LiZn [R-3m] / AM05 / volume: 13.7 Å³ per atom [experiment: LiZn (Fd-3m): volume = 15.14 Å³/atom (diffraction)]
O<sub>8</sub>Si<sub>3</sub>Ti [P3] / r²SCAN / energy of formation: -3.08 eV per atom